Simulation summary

Q: What does PBEsol give for CoNi₃Ge₂Si₂ (P4mm) (under uniaxial strain of +0.8% in the [001] direction)?
A: The average DOS within approximately ±0.2 eV of the Fermi level is 0.220 states/eV per atom, the strain energy E_s is 0.667 meV/atom and the uniaxial stress σ (positive in tension) is 2.256 GPa.

Task: estimate the rVV10 result for PbZnTe₂ (P6₃mc).
Answer: hole effective mass m_h* harmonically averaged over directions 0.863 m₀, modulus of rigidity (Hill average) 11.66 GPa, isotropic Young's modulus in the Voigt–Reuss–Hill (VRH) scheme 31.14 GPa, elastic modulus C11 50.96 GPa and elastic modulus C12 25.61 GPa

Task: estimate the PET-MAD-S 1.6+D3(BJ) (machine-learned potential) result for MoSSe (P-3m1).
Answer: bulk modulus B_0 45 GPa

Q: What does PBEsol give for Mg2Pb (Fm-3m)?
A: The lowest Γ-point phonon frequency excluding acoustic modes (imaginary reported as negative) is 172.5 cm-1.

Task: estimate the PET-OMAD-S (machine-learned potential) result for AlB2P3 (P3m1) (-1% uniaxial strain along [0001]).
Answer: strain energy E_s 1.148 meV/atom and uniaxial stress σ (positive in tension) -2.668 GPa

Task: estimate the MS2 result for B20 RuSi (under uniaxial strain of +0.75% in the [001] direction).
Answer: theoretical direct band gap 0.442 eV
When unstrained RuSi (P213) is measured, the band gap is 0.31 eV (activated resistivity).

Task: estimate the PBEsol result for Ti₂NbCN₂ (P3m1).
Answer: average DOS within approximately ±0.2 eV of the Fermi level 0.377 states/eV per atom

Q: What does optB88-vdW give for HfSSe (C2/m) (+0.75% shear strain between [010] and [001])?
A: The theoretical direct band gap is 0.713 eV.

Task: estimate the PET-OMAD-S (machine-learned potential) result for Mg₂Cd₄ZnS₇ (R-3m) (-2% biaxial strain parallel to (0001)).
Answer: strain energy E_s 6.611 meV/atom and average in-plane stress (tensile positive) -2.912 GPa

Task: estimate the PBE result for TaNbC (P-3m1) (+1.5% biaxial strain in the (11-20) plane).
Answer: perpendicular strain ε_⊥ along the (11-20) normal -0.904 %

Q: What does PBE give for NaLaRu₂O₆ (I-42m)?
A: The lattice parameter a is 5.473 Å, the length of lattice vector c is 7.977 Å, the volumetric mass density is 6.395 g/cm^3, the mean nearest-neighbour distance is 2.088 Å, the shortest center-to-vertex distance in the O coordination polyhedron is 1.989 Å and the maximum distance from O to its first-shell neighbors is 1.994 Å.

Task: estimate the PBEsol result for a freestanding sheet of MoSnS₂Te₂ (in the MoReS₂Te₂ lattice).
Answer: average DOS within approximately ±0.2 eV of the Fermi level 0.453 states/eV per atom

Task: estimate the PBE result for In2NAs (P-4m2) (on the lattice of In2NP) (remark: doubtful).
Answer: average DOS within approximately ±0.2 eV of the Fermi level 0.123 states/eV per atom

Q: What does PET-MAD-S 1.6 (machine-learned potential) give for Mg₃Al₄ (C2/m)?
A: The formation energy per atom is 0.04 eV/atom.

Q: What does PET-MAD-S 1.6 (machine-learned potential) give for Ba6GeN2Te (P-6m2) (-1% biaxial strain in the (0001) plane)?
A: The atomic volume is 31.9 Å³ per atom.

Q: What does LDA give for ordered Ga₀.₂₅Al₀.₇₅P₀.₇₅As₀.₂₅ (R3m) (under uniaxial strain of +3% in the [0001] direction)?
A: The hole effective mass m_h* harmonically averaged over directions is 0.286 m₀.